Computed values

Cs2AuH5 (I4mm) (under biaxial strain of -3% in the (001) plane) was studied in hybrid DFT (HSE06), where its calculated band gap equals 2.25 eV.

Within TPSS, CsMnFeO6 (P-31m) (remark: not the ground state) is found to have a calculated band gap of 0.00 eV.

Within r2SCAN+D3(BJ), C18H14N2O2Te2 (P21/c) is found to have a calculated band gap of 1.82 eV.

TmZnSn (P63/mmc) (cell parameters taken from TmZnAl) was studied in DFT (PBEsol), where its calculated band gap equals 0.00 eV.

YLuCr2O8 (I-4m2) (no spin) was studied in DFT (r2SCAN), where its calculated band gap equals 0.00 eV.

LaSeBr (Pnma) was studied in MVS, where its calculated band gap equals 2.09 eV.

Within DFT (PBEsol), Ga2S2Te (I41md) (under biaxial strain of -1% in the (110) plane) is found to have a calculated band gap of 1.93 eV.

Within DFT (PBEsol), chromium monoboride (CrB) (Cmcm) (sheared by +4.5% between the [001] and [010] axes) is found to have a calculated band gap of 0.00 eV. Measurements on unstrained CrB (orthorhombic, Bf type, Cmcm) find a band gap of 0 eV (metallic, no gap).

ZrIrSi (Pnma) was studied in optB88-vdW, where its calculated band gap equals 0.00 eV. Experimentally, ZrIrSi (Pnma) has a band gap of 0 eV (C37 (Co2Si type), a metal, no gap).

Within hybrid DFT (HSE06), hexagonal chromium disilicide (+2% [11-20] uniaxial strain, lateral dimensions fixed) is found to have a calculated band gap of 1.37 eV. As measured, unstrained CrSi2 (P6222) has a band gap of 0.3 eV (approximate value).

HfZrCr6N8 (Fmmm) (on the lattice of HfZrTi6N8) was studied in DFT (r2SCAN), where its calculated band gap equals 0.00 eV.

Ti6Al2O (P-3m1) was studied in hybrid DFT (HSE06), where its calculated band gap equals 0.00 eV.

ordered RhIn0.2Al0.8 (P4/mmm) was studied in HSE12s, where its calculated band gap equals 0.00 eV.

Within hybrid DFT (HSE06), Cu2InSn (Pmmn) (started as P21/m) is found to have a calculated band gap of 0.00 eV.

Within hybrid DFT (HSE06), hcp Co (P63/mmc) (-2.4% uniaxial strain along [1-100]) is found to have a calculated band gap of 0.00 eV. When unstrained Co (P63/mmc) is measured, the band gap is 0 eV (a metal, no gap).

AlB2-type niobium diboride (sheared by +3% between the [11-20] and [0001] axes) was studied in hybrid DFT (HSE06), where its calculated band gap equals 0.00 eV. In experiments on unstrained NbB2 (P6/mmm), the band gap is 0 eV (a metal, no gap).